Calculated properties

* Ca2InBi5 (No. 139): GGA-PBEsol (remark: without LO-TO splitting) highest phonon wavenumber at q = 0 (without LO–TO splitting) 148 cm-1
* HgZn3S2Se2 (R3m): mBJ calculated smallest valence-to-conduction band gap at the same k-point 1.342 eV
* HfTaMoS6 (No. 146): PBEsol+DMFT largest local d moment surviving at long times in the paramagnet 2.143 μ_B, largest equal-time local magnetic moment of any d shell 2.588 μ_B
* Sr2MnWO6 (P21/c), +2.4% biaxial strain in the (100) plane: PBEsol0 (remark: not the ground state) largest single-site spin moment (m_max) 4.438 μ_B [expt.: unstrained Sr2MnWO6 (P21/c): ordered moment = 4.54 μB (for Mn, 2.4 K, neutron powder diffraction)]
* orthorhombic antiperovskite Sr3SiO, +2.4% (001) biaxial strain, out-of-plane dimension fixed: r²SCAN orientationally averaged effective hole mass (harmonic average) 0.268 m₀, strain energy per atom 9.712 meV per atom, average in-plane stress (tensile positive) 2.464 GPa
* SnTe (No. 62), (100)-plane biaxial strain: +0.8%: r²SCAN+rVV10 largest Te–ligand distance in the first coordination shell 2.993 angstrom, (100) out-of-plane strain -0.274 %
* CuGa2PSe2 (No. 119): GGA-PBEsol lowest optical phonon frequency at Γ (imaginary shown as negative) 60.17 cm-1, onset of the high-absorption region (α ≥ 10/μm) 1.554 eV, reflectance (589 nm) 31.81 %, RI at 589 nm 3.398, extinction coefficient at 589 nm 0.767, RI at 193 nm 1.905
* TlRbK2Cl4 (No. 10): r²SCAN volume per atom 32.8 Å3/atom
* Hf3TiTe8 (No. 12): DFT-LDA DOS near E_F (about ±0.4 eV) 0.379 states/eV per atom
* AlTe (No. 225): WC DOS near E_F (about ±0.2 eV) 0.428 states/eV per atom, mean magnitude of the group velocity on the Fermi surface 10.22 10⁵ m/s
* CeAuOS (No. 67), strained +5.4% in shear between [010] and [001]: PBEsol+SOC DOS near E_F (about ±0.2 eV) 1.724 states/eV per atom, largest single-site spin moment (m_max) 0.642 μ_B, largest orbital moment magnitude on any atom 0.714 μ_B
* Au2Ag3NiIn2 (No. 38), at the lattice parameters of Au2Cu3NiIn2: r²SCAN DOS near E_F (about ±0.2 eV) 0.315 states/eV per atom
* Co2Ni12CuAg (No. 65): r²SCAN DOS near E_F (about ±0.4 eV) 1.054 states/eV per atom, spin polarisation in the vicinity of the Fermi level -72.65 %, largest single-site spin moment (m_max) 2.047 μ_B
* Ni12AlP3 (No. 123): r²SCAN+rVV10 volume per atom 10.4 Å3/atom
* Mg2V2O7 (No. 2): GGA-PBEsol CBM effective mass 5.80 m₀
* Co2AuCu2In (No. 156), pressurized to 4 GPa: GGA-PBEsol volume per atom 13.1 Å3/atom